Calculated properties

Task: estimate the HSE06@PBE result for rock-salt MgS (+3% biaxial strain in the (001) plane).
Answer: calculated band-gap energy 3.54 eV

Task: estimate the vdW-DF-cx result for AuCdSn2 (P-3m1).
Answer: mean atomic volume 25.2 Å³ per atom

Q: What does DFT-PBEsol give for YInN$_{2}$ (P4/mmm) (remark: without LO-TO splitting)?
A: The maximum zone-center phonon frequency (no LO-TO splitting) is 446 cm^-1.

Task: estimate the DFT-r2SCAN result for a 2D slab of GaTe.
Answer: calculated band-gap energy 1.81 eV

Q: What does DFT-PBE give for WC-type WN (-1.6% uniaxial strain along [1-100])?
A: The average transverse strain is 0.408 %.

Q: What does DFT-r2SCAN give for KFeSe2 (C2/c) (+3% biaxial strain in the (001) plane) (remark: not the ground state)?
A: The mean density of states in a window of roughly ±0.2 eV centred on E$_{F}$ is 0.338 states/eV per atom, the spin polarization P close to the Fermi level is 97.21 % and the max. atomic spin moment m$_{s}$ is 2.766 Bohr magnetons.
In experiments on unstrained KFeSe2 (C2/c), the ordered moment is 3 μB (for Fe, moment perpendicular to chain).

Task: estimate the DFT-r2SCAN result for CaF2-type CoSi$_{2}$.
Answer: mean density of states in a window of roughly ±0.2 eV centred on E$_{F}$ 0.330 states/eV per atom and average Fermi velocity 7.713 10⁵ m/s

Q: What does PBE+D3(BJ) give for BiSbTe$_{3}$ (R3m) (-2.25% biaxial strain in the (0001) plane)?
A: The a is 4.233 Å, the lattice parameter c is 30.80 Å, the ρ$_{calc}$ is 7.437 g/cm3, the mean distance to the closest neighbouring atom is 3.042 Å, the shortest Bi nearest-neighbour distance is 3.044 Å and the maximum first-shell Bi–neighbour separation r$_{max}$ is 3.218 Å.

Task: estimate the PET-OMat-S+D3(BJ) (machine-learned potential) result for wurtzite CdSe (P6$_{3}$mc) (+0.5% uniaxial strain along [0001]).
Answer: mean atomic volume 28.8 Å³ per atom
Experimentally, unstrained CdSe (P63mc) has a volume of 28.05 Å³/atom (diffraction).

Q: What does PBE+D3(BJ) give for ordered VS$_{0.75}$Se$_{0.75}$Te$_{0.5}$ (Pm)?
A: The mean atomic volume is 19.2 Å³ per atom.

Task: estimate the DFT-PBE result for TiCo$_{2}$Al$_{2}$ (I4mm) (-1% uniaxial strain along [100]).
Answer: mean density of states in a window of roughly ±0.2 eV centred on E$_{F}$ 0.699 states/eV per atom

Task: estimate the vdW-DF2 result for W$_{2}$MoO$_{9}$ (Cmmm) (remark: doubtful: it includes the strain energy of another functional's geometry).
Answer: formation enthalpy -2.32 eV/atom

Q: What does WC give for ordered Cd$_{0.5}$Zn$_{0.5}$S (P3m1) (+1% biaxial strain in the (0001) plane)?
A: The mean atomic volume is 22.1 Å³ per atom.

Q: What does vdW-DF2 give for trigonal Te (P3$_{2}$21) (-0.75% biaxial strain in the (0001) plane) (remark: doubtful: it relaxed to a cell whose proportions differ from the given one's by over 8%)?
A: The mean atomic volume is 40.8 Å³ per atom.
In the lab, unstrained Te (P3121) shows a volume of 33.94 Å³/atom (diffraction).

Q: What does DFT-r2SCAN give for SrSnO$_{3}$ (P4/mbm) (remark: doubtful: it includes the strain energy of another functional's geometry)?
A: The structural energy difference relative to the Pm$\bar{3}$m form is -19.99 meV/atom.

Q: What does DFT-r2SCAN give for ScAuSi (P$\bar{6}$m2) (-1.5% biaxial strain in the (0001) plane) (remark: doubtful: the average over energy may be far from the value at the Fermi level itself, and can even change the other way)?
A: The mean density of states in a window of roughly ±0.2 eV centred on E$_{F}$ is 0.244 states/eV per atom.

Task: estimate the DFT-PBEsol result for SnGe7 (Cm) (+2% biaxial strain in the (001) plane).
Answer: mean atomic volume 24.8 Å³ per atom

Task: estimate the DFT-PBEsol result for TiSiC$_{2}$ (P3m1) (+1.6% biaxial strain in the (11-20) plane, other dimensions held).
Answer: lowest q = 0 optical phonon frequency ν$_{opt}$ (minus sign if imaginary) 197.1 cm^-1

Task: estimate the DFT-PBEsol result for HfTiCu2Ge2 (I4mm) (+2.4% biaxial strain in the (110) plane) (remark: doubtful).
Answer: strain energy 17.73 meV/atom

Q: What does WC give for B3 TiN?
A: The formation enthalpy is -1.58 eV/atom.
When TiN (cubic, Fm-3m) is measured, the formation enthalpy is -338 kJ/mol, or -1.75 eV/atom (298 K).

Task: estimate the DFT-PBE result for Mn2CoNi (Pmmm) (+0.75% biaxial strain in the (100) plane).
Answer: mean atomic volume 11.4 Å³ per atom

Task: estimate the GFN1-xTB (tight binding) result for ZrMoS$_{4}$ (Cm) (remark: doubtful: it relaxed to a cell whose proportions differ from the given one's by over 8%).
Answer: compression modulus 50 GPa

Task: estimate the DFT-PBE result for CoPt$_{3}$Al$_{6}$ (P3m1).
Answer: mean density of states in a window of roughly ±0.2 eV centred on E$_{F}$ 0.315 states/eV per atom

Q: What does DFT (LDA) give for Zr$_{3}$MoN$_{4}$ (Cmmm) (+1.5% uniaxial strain along [010])?
A: The mean density of states in a window of roughly ±0.2 eV centred on E$_{F}$ is 0.310 states/eV per atom.